Q: What does r²SCAN+rVV10 give for CuY<sub>2</sub>O<sub>4</sub> (Cmce)?
A: The cell volume per atom is 12 Å³ per atom.

Task: estimate the r²SCAN result for PbPdCa<sub>6</sub> (Immm).
Answer: magnetic moment 0.0 μB/atom

Q: What does a study of an altermagnet's splitting in HSE06 (with r²SCAN's k-mesh correction) give for Pd<sub>2</sub>F<sub>5</sub> (C2)?
A: The mean AM spin splitting at the HSE06 level is 0.032 eV.

Task: estimate the PBE result for Al4IrTb2Si2 (I4/mmm, no. 139).
Answer: ΔE<sub>f</sub> -0.7 eV per atom

Q: What does r²SCAN+U give for NiFe3F8 (P-3m1)?
A: The magnetic moment is 0.8 μB/atom.

Q: What does PBE give for Zn<sub>4</sub>RbAs<sub>3</sub> (R-3m)?
A: The cell volume per atom is 23 Å³ per atom.
Experiment gives Zn4RbAs3 (P4/mmm) a volume of 22.52 Å³/atom (200 K, diffraction).

Task: estimate the r²SCAN result for chromium(II,III) fluoride (Cr<sub>2</sub>F<sub>5</sub>) (C2/c).
Answer: theoretical density 3.71 g/cm³ and cohesive energy per atom 4.55 eV per atom

Q: What does PBEsol with independent particles and HSE06's gap, at 589 nm give for Ho<sub>4</sub>Ba<sub>3</sub>O<sub>9</sub> (R32) (gap: HSE06, wavelength: 589, thickness: 500) (remark: 4f levels left out)?
A: The refractive index n at 589 nm (below the direct band gap) is 2.03 and the birefringence at 589 nm (if below the direct band gap) is 0.031.

Task: estimate the r²SCAN+rVV10 fit to orders, Monte Carlo result for cesium manganese iodide (CsMnI<sub>3</sub>) (Pm-3m).
Answer: T_N (fit to magnetic configurations) 105 K
Measurements on CsMnI3 (P63/mmc) find a Néel temperature of 11.41 K (upper of two transitions, neutron diffraction).

Task: estimate the r²SCAN result for Na3TaO4 (P2/c).
Answer: cell volume per atom 12 Å³ per atom

Task: estimate the r²SCAN+rVV10 result for MnKHO (Pca2<sub>1</sub>).
Answer: max. AM spin splitting 0.11 eV, average altermagnetic spin splitting 0.022 eV and stabilization energy of the best altermagnetic state over the best non-altermagnetic state -0.1 meV per magnetic atom

Task: estimate the r²SCAN result for Ni<sub>3</sub>CoLi<sub>2</sub>Ge<sub>2</sub> (P-4m2).
Answer: largest atom-resolved magnetic moment 1.27 μ_B, saturation magnetisation μ_0M_s 0.00 T, absolute value of the spin polarization at E<sub>F</sub> 0.0 % and energy by which FM order is favored over the best competing order -24.8 meV per magnetic atom

Task: estimate the r²SCAN+rVV10 result for AuPbI<sub>3</sub> (R-3).
Answer: magnetic moment 0.0 μB/atom

Task: estimate the r²SCAN+U+V (U and V by linear response) result for KCrCl3 (C2/c) (element: Cr).
Answer: r2SCAN+U+V band gap 3.79 eV

Q: What does r²SCAN+rVV10 give for LaCsS<sub>2</sub> (R-3m)?
A: The theoretical density is 4.32 g/cm³, the ΔE vs. competing phases is -128 meV/atom and the cohesive energy per atom is 4.98 eV per atom.

Task: estimate the HSE06 result for Rb2KAgO2 (Ibam).
Answer: theoretical smallest valence-to-conduction band separation at the same k-point 3.02 eV

Q: What does r²SCAN give for Ni<sub>5</sub>Fe<sub>4</sub>Ge<sub>3</sub> (Imm2)?
A: The elastic shear modulus is 44.7 GPa and the E-modulus is 124 GPa.

Q: What does r²SCAN+D4 give for C2H11P2O2N (P1)?
A: The theoretical density is 1.30 g/cm³ and the ΔE vs. competing phases is 155 meV/atom.

Q: What does r²SCAN give for BaNaF<sub>3</sub> (Pm-3m)?
A: The magnetic moment is 0.0 μB/atom.

Task: estimate the r²SCAN+rVV10 result for TlRbBr<sub>3</sub> (P2<sub>1</sub>/c).
Answer: ΔE<sub>f</sub> -1.1 eV per atom

Q: What does HSEsol give for IrAgRb<sub>2</sub>Br<sub>6</sub> (Fm-3m)?
A: The theoretical smallest valence-to-conduction band separation at the same k-point is 1.51 eV and the theoretical density is 5.45 g/cm³.

Task: estimate the PBE result for YPd2Al3 (P6/mmm).
Answer: theoretical density 5.97 g/cm³, ΔE vs. competing phases -22 meV/atom, cohesive energy per atom 4.51 eV per atom and density of states at the Fermi level 0.41 per eV per atom

Task: estimate the r²SCAN result for wurtzite chromium mononitride.
Answer: magnetic moment 0.0 μB/atom

Task: estimate the r²SCAN+U result for BFN (Ba<sub>2</sub>FeNbO<sub>6</sub>) (Fm-3m).
Answer: smaller of the donor d-orbital contribution to the VBM and the acceptor d-orbital contribution to the CBM 6 %